First-principles data

Compound & Space group & System & lab value & Method & Result \\
\hline
Li2O & Pn-3m & - & Li2O (Fm-3m): density 2013 kg/m³ (298 K) & PBE & density ρ 1.366 g/cc; mean nearest-neighbor separation 1.807 angstrom; lattice parameter along the a axis 4.173 angstrom; Li-site bond length averaged over the 2 nearest neighbours 1.807 angstrom \\
ordered BaTi$_{0.5}$Zr$_{0.5}$O$_3$ & Fm$\bar{3}$m, cubic & - & - & PBE & density ρ 6.047 g/cc; mean nearest-neighbor separation 2.196 angstrom; lattice parameter along the a axis 8.242 angstrom; Zr-site bond length averaged over the 6 nearest neighbours 2.119 angstrom \\
Hf$_2$TiCN$_2$ & Imm2, orthorhombic & - & - & r²SCAN & density ρ 10.99 g/cc; mean nearest-neighbor separation 2.209 angstrom; lattice parameter along the a axis 3.161 angstrom; b-axis lattice constant 4.489 angstrom; lattice parameter c 9.477 angstrom; Ti-site bond length averaged over the 6 nearest neighbours 2.227 angstrom \\
ordered Si$_{0.5}$Ge$_{0.5}$O$_2$ & P1, triclinic & ordering with P1 symmetry, 50% of pairs unlike & - & PBEsol & density ρ 2.896 g/cc; mean nearest-neighbor separation 1.664 angstrom; lattice parameter along the a axis 5.136 angstrom; b-axis lattice constant 8.734 angstrom; lattice parameter c 9.676 angstrom \\
BiTaO$_4$ & Cmmm, orthorhombic & - & BiTaO4 (phase not stated): density 9.149 g/cm³ (from XRD lattice parameters) & PBEsol & density ρ 8.908 g/cc; mean nearest-neighbor separation 2.040 angstrom; lattice parameter along the a axis 7.199 angstrom; b-axis lattice constant 7.304 angstrom; lattice parameter c 3.218 angstrom; Ta-site bond length averaged over the 6 nearest neighbours 2.013 angstrom \\
ordered Cd$_{0.5}$Mg$_{0.25}$Zn$_{0.25}$Te & Ama2, orthorhombic & - & - & PBE & density ρ 5.028 g/cc; mean nearest-neighbor separation 2.761 angstrom; lattice parameter along the a axis 9.149 angstrom; b-axis lattice constant 9.168 angstrom; lattice parameter c 12.99 angstrom \\
NbAg & P4/mmm & - & - & r²SCAN & density ρ 9.645 g/cc; mean nearest-neighbor separation 2.760 angstrom; lattice parameter along the a axis 2.760 angstrom; lattice parameter c 4.539 angstrom; minimum nearest-neighbour distance for Ag 2.760 angstrom \\
ZrYAg$_6$ & R$\bar{3}$m, rhombohedral & - & - & PBEsol & density ρ 9.214 g/cc; mean nearest-neighbor separation 2.837 angstrom; lattice parameter along the a axis 4.720 angstrom; lattice parameter c 23.19 angstrom; Zr-site bond length averaged over the 8 nearest neighbours 2.863 angstrom \\
MgCu$_2$CoO$_4$ & Pm, monoclinic & - & - & PBEsol & density ρ 5.058 g/cc; mean nearest-neighbor separation 1.908 angstrom; lattice parameter along the a axis 5.481 angstrom; b-axis lattice constant 3.214 angstrom; lattice parameter c 10.23 angstrom; β (conventional cell) 92.76 ° \\
Zr$_2$CS$_2$ & I4/mmm, tetragonal & - & - & r2SCAN+D3(BJ) & density ρ 4.145 g/cc; mean nearest-neighbor separation 2.397 angstrom; lattice parameter along the a axis 4.393 angstrom; Zr-site bond length averaged over the 2 nearest neighbours 2.196 angstrom \\
ZrAl2 & Fddd & - & ZrAl2 (C14, MgZn2 type Laves phase, P63/mmc): density 4.56 g/cm³ (calculated from X-ray cell) & PBE & density ρ 4.229 g/cc; mean nearest-neighbor separation 2.705 angstrom; lattice parameter along the a axis 5.583 angstrom; b-axis lattice constant 8.326 angstrom; lattice parameter c 9.812 angstrom; Al-site bond length averaged over the 10 nearest neighbours 2.962 angstrom \\
Pb$_3$HfSnO$_7$ & I4mm, tetragonal & - & - & PBEsol & density ρ 9.696 g/cc; mean nearest-neighbor separation 2.154 angstrom; lattice parameter along the a axis 4.085 angstrom; lattice parameter c 21.16 angstrom; avg. 1NN shell distance (Pb site) 2.827 angstrom \\
ordered PbHf$_{0.5}$Ti$_{0.5}$O$_3$ & R3m, rhombohedral & - & - & PBE & density ρ 8.973 g/cc; mean nearest-neighbor separation 2.073 angstrom; lattice parameter along the a axis 5.750 angstrom; lattice parameter c 14.28 angstrom; minimum nearest-neighbour distance for Pb 2.487 angstrom \\
cubic CaZrO$_3$ & Pm$\bar{3}$m, cubic & - & a = 4.02 Å (diffraction); CaZrO3 (perovskite type, Pnma): density 4.621 g/cm³ (X-ray cell volume) & PBE & density ρ 4.233 g/cc; mean nearest-neighbor separation 2.235 angstrom; lattice parameter along the a axis 4.128 angstrom; Ca-site bond length averaged over the 12 nearest neighbours 2.919 angstrom \\
LaBiAl$_2$O$_6$ & R3, rhombohedral & - & - & PBE & density ρ 7.321 g/cc; mean nearest-neighbor separation 2.020 angstrom; lattice parameter along the a axis 5.428 angstrom; lattice parameter c 13.28 angstrom; La-site bond length averaged over the 6 nearest neighbours 2.567 angstrom \\
ScInAl$_2$Se$_6$ & R3, rhombohedral & - & - & PBEsol & density ρ 5.096 g/cc; mean nearest-neighbor separation 2.575 angstrom; lattice parameter along the a axis 6.612 angstrom; lattice parameter c 17.75 angstrom; avg. 1NN shell distance (Se site) 2.598 angstrom \\